Crystal & Symmetry & Case & Functional & Remark & Calculated electronic band gap [eV] & measured \\
\hline
monoclinic ZrPtS$_{4}$ & P2/m, no. 10 & (100) in-plane biaxial strain of +1.5% & vdW-DF2 & - & 0.7 & - \\
Mg6CdZnO8 & P2/m & - & HSE06@PBE & - & 4.4 & - \\
δ-WN & P-6m2 & +1.5% biaxial strain in the (0001) plane & DFT-r2SCAN & - & 0.0 & - \\
zincblende aluminium phosphide & F$\bar{4}$3m, no. 216 & under an applied pressure of 1.5 GPa & GW (G₀W₀@PBE) & - & 2.3 & AlP (F-43m) at ambient pressure: band gap = 2.45 eV (300 K, indirect absorption edge) \\
hexagonal Li$_{2}$Ag & P6/mmm, no. 191 & in the Li$_{2}$Pt lattice & WC & - & 0.0 & - \\
W3VS8 & Pmm2 & - & PBE+D3(BJ) & - & 0.0 & - \\
berthierite (FeSb2S4) & Pnma & at 4 GPa & HSEsol & doubtful: the k-points may have missed a band edge, or a crossing of bands & 1.4 & - \\
cubic lanthanum trifluoride & Pm$\bar{3}$m, no. 221 & - & GW (G₀W₀@PBE) & doubtful & 9.9 & LaF3 (P-3c1): band gap = 9.7 eV \\
RbTe2Se6 & R-3m & at 1 GPa & DFT-PBEsol & - & 0.0 & - \\
cubic CuPtInPb & F$\bar{4}$3m, no. 216 & in the LiPtInPb lattice & DFT-PBE & - & 0.0 & - \\
tetragonal BAlN$_{2}$ & P$\bar{4}$m2, no. 115 & - & DFT-PBEsol & - & 2.9 & - \\
wurtzite gallium(III) phosphide & P6$_{3}$mc, no. 186 & - & PW91 & - & 1.3 & GaP (P63mc): band gap = 2.19 eV (nanostructure, film, 10 K, photoluminescence excitation) \\
In2Ga3Sb5 & C2 & - & PBE+D3 & - & 0.0 & Ga0.6In0.4Sb (alloy, F-43m): band gap = 0.4 eV (polycrystal, 300 K, electrical and optical) \\
tetragonal TaNbCo$_{6}$ & P4/mmm, no. 123 & uniaxial [100] strain of +2% & DFT (LDA) & - & 0.0 & - \\
orthorhombic boron nitride & Fmm2, no. 42 & - & PBE0@PBE & - & 5.4 & BN (phase not stated): band gap = 6.4 eV (300 K, indirect) \\
tetragonal BaSrZr$_{2}$O$_{6}$ & P4/mmm, no. 123 & - & DFT-PBEsol & - & 3.2 & - \\
orthorhombic CsInCl$_{2}$ & Cmcm, no. 63 & - & HSE06@PBE & - & 2.7 & - \\
tetragonal ZnCu$_{2}$ & I4/mmm, no. 139 & - & DFT-PBEsol & - & 0.0 & - \\
monoclinic MgBi$_{2}$SnO$_{6}$ & Cm, no. 8 & - & DFT (LDA) & - & 2.3 & - \\
fergusonite lanthanum niobate & - & - & DFT-r2SCAN & - & 4.1 & optical gap = 4.35 eV (from a fit that allows for excitons, at an unstated temperature, by diffuse reflectance, on a powder) \\
Mg5Co9P7 & P-6 & -2% uniaxial strain along [0001] & DFT (LDA) & - & 0.0 & - \\
orthorhombic HfNiGe$_{2}$ & Pmn2$_{1}$, no. 31 & uniaxial [001] strain of -1.2% & DFT-PBEsol & - & 0.0 & - \\
WMoS$_{4}$ & - & sheet, strained -1% along both in-plane axes & DFT-HSE06 & - & 2.4 & - \\
cubic AuMnSi & F$\bar{4}$3m, no. 216 & - & DFT-PBEsol & - & 0.0 & - \\
monoclinic KSb$_{2}$ & C2/m, no. 12 & in the RbSb$_{2}$ lattice & DFT-r2SCAN & - & 0.5 & - \\
Cu2MnSn & Cmcm & - & DFT-PBEsol & - & 0.0 & - \\
rhombohedral BiRu$_{2}$AsO$_{6}$ & R3, no. 146 & +1% biaxial strain in (0001), no Poisson relaxation & DFT-PBEsol & - & 0.0 & - \\
wurtzite ZnO & P63mc & +2% uniaxial strain along [0001] & PBE0@PBE & - & 3.1 & unstrained ZnO (wurtzite, P63mc): band gap = 3.37 eV (bulk) \\
MgZn2O3 & Cm & +2% uniaxial strain along [010] & DFT-PBE & - & 1.4 & MgZn2O3 (alloy, P63mc): band gap = 3.99 eV (film, optical transmission) \\
tetragonal SnZnO$_{2}$ & P4mm, no. 99 & under an applied pressure of 1 GPa & HSE06@PBE & - & 1.9 & - \\
antiperovskite Ca$_{3}$SbN & - & uniaxial [110] strain of -2% & GW (G₀W₀@PBE) & - & 0.7 & - \\
rhombohedral SnGe$_{4}$STe$_{4}$ & R3m, no. 160 & (11$\bar{2}$0) in-plane biaxial strain of +1.5% & rev-vdW-DF2 & - & 0.5 & - \\